Calculated properties

1. Cs2 Li1 O4 V1 (Cmc2₁), +1% equibiaxial strain in (001): SevenNet-l3i5 (machine-learned potential) average volume per atom 20.3 Å^3/atom; vs measured: unstrained Cs2 Li1 O4 V1 (Cmc21): volume 19.02 Å³/atom (diffraction)
2. KBiF4 (R-3m): SevenNet-l3i5 (machine-learned potential) lowest Γ-point phonon frequency excluding acoustic modes (imaginary reported as negative) 13.51 1/cm
3. Ge1 Si1 Ta1 Ti1 (Pmm2), +1.6% (010) biaxial strain, out-of-plane dimension fixed: PET-OMAD-S (machine-learned potential) ΔE vs. the undeformed cell 7.064 meV atom⁻¹, direction-averaged in-plane stress σip (positive for tension) 4.413 GPa
4. Pd2Pt2GeSi (P-6m2): r²SCAN average volume per atom 14.6 Å^3/atom
5. ordered MnSe₀.₇₅Te₀.₂₅, freestanding sheet, uniaxially strained by +0.75% along a shortest lattice vector: WC magnetization M 0.69 Bohr magnetons per atom
6. Ga1 O7 V1 Y2 (Cm), uniaxial strain ∥ [010]: -1.5%: GGA-PBEsol average volume per atom 14.2 Å^3/atom
7. ordered Cd₀.₅Zn₀.₅S (P-4m2), +1% (110) biaxial strain, out-of-plane dimension fixed: GGA-PBE lowest Γ-point phonon frequency excluding acoustic modes (imaginary reported as negative) 69.52 1/cm
8. Ge1 Si5 (Imm2): GLLB-SC orientationally averaged effective hole mass (harmonic average) 0.218 m_0
9. Ta1 Te2, freestanding sheet: GGA-PBE lowest Γ-point phonon frequency excluding acoustic modes (imaginary reported as negative) 93.93 1/cm
10. Mn1 Ta1 Zr1 (Imma), -2% equibiaxial strain in (010): GGA-PBE average volume per atom 17.0 Å^3/atom
11. Co2 P2 Sr1 (I4/mmm), +1.6% [001] uniaxial strain, lateral dimensions fixed: GGA-PBEsol mean NN distance 2.384 Å, minimum distance from Co to its nearest neighbors 2.191 Å, d_max from Co to its first coordination shell 2.191 Å
12. Ga1 N2 Y1 (R-3m): optB88-vdW orientationally averaged effective hole mass (harmonic average) 0.669 m_0, VRH shear modulus G 41.89 GPa, E_Hill 116.2 GPa, C11 296.4 GPa, C12 128.1 GPa